Simulation summary

CdZnO2 (space group P-4m2) was studied in DFT (PBEsol), where its volume per atom equals 13.8 Å³ per atom.
Sc3Se2S (space group Immm, No. 71) ([001] axis strained uniaxially by +1%) was studied in SevenNet-0 (machine-learned potential), where its volume per atom equals 19.7 Å³ per atom.
CsMgSb (space group P4/nmm, No. 129) was studied in mBEEF, where its volume per atom equals 37.4 Å³ per atom.
Within hybrid DFT (HSE06), CuAgHgSnSe2Te2 (space group C2) (+1.6% biaxial strain in the (010) plane) is found to have a volume per atom of 29.6 Å³ per atom.
Within r2SCAN+rVV10+SOC, NaLuO2 (space group P63/mmc, No. 194) is found to have a volume per atom of 13.0 Å³ per atom.
Within r2SCAN+rVV10, Ir7Ga (space group Fm-3m, No. 225) is found to have a volume per atom of 14.1 Å³ per atom.
LaFe2 (space group Fd-3m, No. 227) was studied in MACE-MPA-0 (machine-learned potential), where its volume per atom equals 17.3 Å³ per atom.
Within DFT (r2SCAN), CaAlInO4 (space group P21/m, No. 11) is found to have a volume per atom of 12.1 Å³ per atom.
Ba2Mg3Zn (space group R-3m) was studied in DFT (LDA), where its volume per atom equals 28.8 Å³ per atom.
Within DFT (LDA), PdSnS4 (space group C2/m, No. 12) is found to have a volume per atom of 19.1 Å³ per atom.
Within hybrid DFT (HSE06), η-AuSn4 (space group Ccce, No. 68) is found to have a volume per atom of 25.4 Å³ per atom. Experiment gives AuSn4 (Aea2) a volume of 24.84 Å³/atom (diffraction).
Within r2SCAN+D4, InAl3Sb4 (space group Cm) is found to have a volume per atom of 30.5 Å³ per atom.
TiVInC (space group P63mc, No. 186) was studied in TM, where its volume per atom equals 13.9 Å³ per atom.
TiCo2Pt (space group P4/mmm, No. 123) (-2.25% (001) biaxial strain) was studied in DFT (PBEsol) (remark: doubtful: the cells may be in different spin or electronic states, so their differences needn't come from the stated change), where its volume per atom equals 12.0 Å³ per atom.
Within HSE12s+SOC, GeSi6C (space group R3m, No. 160) (at 10 gigapascals) is found to have a volume per atom of 16.6 Å³ per atom.
Li2HgPbTe4 (space group I-42m, No. 121) was studied in DFT (PBEsol), where its volume per atom equals 32.6 Å³ per atom.